First-principles data

Within MACE-MPA-0 (machine-learned potential), the gallium aluminum phosphide GaAl2P3 [P3m1] (uniaxial [0001] strain of +1.6%, laterally clamped) is found to have a lowest optical phonon at the zone centre (negative if imaginary) of 85.01 cm⁻¹.
Within r2SCAN, the strontium manganese nitride SrMn2N3 [Cmcm] (ε_biax = -0.75% in the (010) plane) is found to have a calculated band gap of 0.0 eV.
Within WC, Ru2Ta3CN4 [P3m1] is found to have a volume of 11 Å³ per atom.
Within PET-OMAD-S (machine-learned potential), ordered Sc4BNSe1.5S0.5 [C2/m] is found to have a formation energy of -1.4 eV per atom.
Sc4Co2Cu intermetallic [R-3m] was studied in r2SCAN+rVV10, where its calculated band gap equals 0.0 eV.
Within PBEsol, ZnCu2GeS3Te [P1] (under 2 GPa) (remark: doubtful: the gap is so narrow that the bands may be crossed or inverted) is found to have a calculated band gap of 0.1 eV.
Within HSE06, ZnPb2Ge2O7 [P-42_1m] (under 3 GPa) is found to have an onset of strong absorption (10 per μm) of 4.902 eV, a reflectance at 589 nm of 11.34 %, a refractive index at 589 nm of 2.015, an extinction coefficient at 589 nm of 0.000, a refractive index at 193 nm of 2.331 and an extinction coefficient at 193 nm of 0.750.
Hf3AlP [Cmcm] was studied in PBEsol, where its volume equals 19 Å³ per atom.
RuLiSrBaO6 [F-43m] was studied in MACE-MPA-0 (machine-learned potential), where its longitudinal speed of sound in a polycrystal equals 5.052 km/s, its transverse speed of sound in a polycrystal equals 2.688 km/s and its elastic Debye temperature equals 379.8 K.
Within HSE06+BSE, C6H6B2F2O4 [P-1] is found to have a binding energy of the lowest direct exciton of 1.402 eV, an energy of the lowest bright exciton of 2.727 eV and a refractive index at 589 nm with excitons of 1.852.
the zirconium tantalum cobalt silicide ZrTaCoSi2 [I-4m2] was studied in rSCAN (remark: doubtful: it includes the strain energy of another functional's geometry), where its formation energy equals -0.5 eV per atom.
NiAg3Cu4 intermetallic [Pmm2] was studied in LDA, where its density of states within about 0.2 eV of the Fermi level equals 0.308 states/eV per atom.
Pt3Ag5 intermetallic [R-3m] was studied in rMS-RPBEl, where its volume equals 16 Å³ per atom.
C6F2N4S2 [P2_1/c] (under 6 GPa) was studied in r2SCAN+D3(BJ), where its electron effective mass equals 1.04 electron masses.
L12 PtFe3 (ε_biax = +1% in the (111) plane) was studied in r2SCAN, where its magnetic moment equals 2.3 μB per atom. Experiment gives unstrained PtFe3 (Cu3Au (L1_2) type, ordered, Pm-3m) a saturation moment per atom of 2.2 μB (extrapolated to 0 K, magnetization).
Within PET-OMat-S (machine-learned potential), Au9InSn2 intermetallic [P4/mmm] is found to have a formation energy of -0.1 eV per atom.
Within MACE-MPA-0 (machine-learned potential), Ru2Ga2Ge [P-3m1] (remark: without LO-TO splitting) is found to have a highest zone-center phonon of 232 cm⁻¹.
Within SCAN, AgAl intermetallic [Cmmm] is found to have a formation energy of 0.0 eV per atom.
BaCrF6 [Fm-3m] (spins up-up-down) was studied in LDA, where its magnetic moment equals 0.1 μB per atom.
LaCoAl6 intermetallic [P4/mmm] was studied in HSE03, where its lowest optical phonon at the zone centre (negative if imaginary) equals 87.80 cm⁻¹.
rhombohedral perovskite lanthanum gallate (under 4.5 GPa) was studied in PBEsol, where its calculated band gap equals 4.0 eV. Experimentally, LaGaO3 (Pnma) at ambient pressure has a band gap of 4.4 eV.
Within vdW-DF-cx, W3Pt intermetallic [Pm-3n] (ε_biax = +2% in the (001) plane) is found to have a calculated band gap of 0.0 eV.
Within GFN1-xTB (tight binding), AlB4NP4 [R3m] is found to have a volume of 12 Å³ per atom.
δ-SnAu [P63/mmc] was studied in PBEsol, where its bulk modulus equals 90 GPa.
Within LDA, Au3AgIn5 intermetallic [I-4m2] is found to have a volume of 22 Å³ per atom.
ordered Hf0.25Zr0.25Ti0.5O2 [Cm] was studied in GLLB-SC, where its electron effective mass equals 1.25 electron masses.
Within HSE06, Cr2TaNbC4 [P2/m] is found to have a formation energy of -0.3 eV per atom.
Within HSE06, ZnSiP2 (zinc silicon phosphide) [Pna2_1] (-1.5% [100] uniaxial strain) is found to have a volume of 19 Å³ per atom.
Within HSE06, YPd2 intermetallic [Fd-3m] is found to have a calculated band gap of 0.0 eV.
HfV2SnS8 [P2/m] (spins ferromagnetic) was studied in r2SCAN+D3(BJ), where its formation energy equals -1.1 eV per atom.
SrTiF6 (strontium hexafluorotitanate) [R-3m] was studied in LDA, where its bulk modulus equals 95 GPa.
Ti3Co2Cu2 [I4/mmm] (at 3 GPa) was studied in rSCAN, where its density of states within about 0.2 eV of the Fermi level equals 0.681 states/eV per atom, its spin polarisation near the Fermi level equals -26.28 % and its largest spin moment on one atom equals 1.289 μB.